{"formula": "tetragonal BaO2", "sg": "I4/mmm", "case": "-0.75% uniaxial strain along [110]", "xc": "SCAN0", "calculated band gap [eV]": 4.83}
{"formula": "WMo3S6Te2", "sg": "P3m1", "case": "+2.4% biaxial strain in the (0001) plane", "xc": "HSE06", "calculated band gap [eV]": 0.44}
{"formula": "GeSiO4", "sg": "Cmmm", "case": "at 3 GPa", "xc": "B1WC", "calculated band gap [eV]": 5.07}
{"formula": "ZnWO4", "sg": "I41/a", "xc": "HSE06", "calculated band gap [eV]": 3.53}
{"formula": "Si5C2Ge3", "sg": "Cm", "xc": "LDA", "calculated band gap [eV]": 0.00}
{"formula": "PbCl2 (lead dichloride)", "sg": "P21/m", "xc": "TM", "calculated band gap [eV]": 3.45, "expt.": "PbCl2 (Pnma): band gap 4.86 eV (probably a direct gap, at an unstated temperature, from optical spectra, on microcrystals embedded in NaCl)"}
{"formula": "InAl3P2As2", "sg": "R3m", "xc": "HSE06", "calculated band gap [eV]": 1.98}
{"formula": "Zr5MoC2N4", "sg": "P-6m2", "xc": "LDA", "calculated band gap [eV]": 0.00}
{"formula": "VCr7", "sg": "Pm-3", "xc": "HSE06", "calculated band gap [eV]": 0.00}
{"formula": "BaRhGa3", "sg": "I4mm", "xc": "AM05", "calculated band gap [eV]": 0.00}
{"formula": "Al2HF5", "sg": "C2", "xc": "PBEsol", "calculated band gap [eV]": 6.36}
{"formula": "GaAl3AsSb3", "sg": "P3m1", "case": "+1.2% uniaxial strain along [0001]", "xc": "r2SCAN", "calculated band gap [eV]": 0.00}